First-principles data

formula & space group & case & measured & functional & net magnetic moment μ [μB per atom] \\
\hline
MnGdSi & P4/nmm & +1% biaxial strain parallel to (100) & unstrained MnGdSi (P4/nmm): saturation moment per atom = 1.667 μB (magnetisation) & r2SCAN & 3.22 \\
W3Ti2O12 & Pbcn & lattice parameters set to In2W3O12 values & - & PBEsol & 0.12 \\
Cu3Cr & I4/mmm & - & - & LDA & 0.00 \\
infinite-layer NiLaO2 & - & - & - & HISS & 0.25 \\